Calculated properties

[DFT-PBE] InPS₄ (I-4, no. 82): volume = 26 Å³/atom; vs experimental value: volume = 23.87 Å³/atom (diffraction)